Computed values

orthorhombic Ba2AlSbS2 (Pnma) by HSE => E_form -1.63 eV/atom
cubic Ti15W17 (Fm-3m) by r²SCAN => E_form -0.01 eV/atom
cubic CaMg26O27(100) (Fm-3m) by r2SCAN+rVV10 => surface energy 1.18 J/m²
cubic Ta6FeIr(201) (Pm-3) by r²SCAN => vacuum work function 4.29 eV
orthorhombic Ca2CdO3 (Cmcm) by r²SCAN => net magnetization 0.00 μ_B/atom
tetragonal Sc6PtCu26Al3(101) (P-4m2) by r²SCAN => surface energy 1.76 J/m²
tetragonal Ta2NiOs3Rh2(112) (P-4m2), treated as non-magnetic by r²SCAN => surface energy 2.78 J/m²
orthorhombic BaMoO4 (Pnma) by r2SCAN+U (remark: without LO-TO splitting) => highest Γ-point phonon frequency 928 cm⁻¹ [experiment: BaMoO4 (I41/a): highest zone-centre phonon 892 cm⁻¹ (spontaneous Raman)]
rhombohedral FeZr6Br12(21-31) (R-3) by r2SCAN+rVV10 => vacuum work function 3.56 eV
monoclinic In2GaN3 (Cc) by r²SCAN => E_form -0.25 eV/atom
rhombohedral CoNi (R-3m) by r²SCAN => shear modulus G 91 GPa, Young's modulus 240 GPa [experiment: CoNi (fcc, Fm-3m): shear modulus 69.6 GPa, Young's modulus 183.4 GPa (tensile test)]
rhombohedral Co4Ge3Sb6Se3(02-21) (R-3) by learned potential, on a structure that it relaxed and DFT didn't => E_ads(H) from an ML potential on its own relaxed geometry without DFT relaxation -0.13 eV